When Na3BiO4 (P2/c) is measured, the band gap is 2.61 eV (monoclinic, powder).
Task: estimate the HSE result for Na3BiO4 [No. 13].
Answer: computed bandgap 2.59 eV

Task: estimate the HSE result for La23TcO24(O2)12 [No. 6].
Answer: computed bandgap 2.50 eV

Q: What does HSE give for CuSc5O8 [No. 216]?
A: The computed bandgap is 2.99 eV.

Q: What does HSE give for SrNdGaO4 [No. 62] (remark: 4f levels left out)?
A: The computed bandgap is 4.87 eV.

Q: What does HSE give for (CPSF6)(C2PF6)(C2SF6)14 [No. 1]?
A: The computed bandgap is 2.54 eV.

Task: estimate the HSE result for Mg6AsPN2 [No. 121].
Answer: computed bandgap 2.27 eV

Task: estimate the r2SCAN+rVV10 result for Na3AlTe3 [No. 14].
Answer: computed bandgap 2.52 eV

Q: What does r²SCAN give for Pd2HgAl [No. 123]?
A: The computed bandgap is 0.00 eV.

Task: estimate the HSE result for Zr2TiN4 [No. 62].
Answer: computed bandgap 1.24 eV

Q: What does HSE give for In5Al7O18 [No. 8]?
A: The computed bandgap is 4.58 eV.

Task: estimate the r2SCAN+U result for Sr3V5O12 [No. 230].
Answer: computed bandgap 0.42 eV

Q: What does r2SCAN+rVV10 give for In4AsP3 [No. 121]?
A: The computed bandgap is 0.82 eV.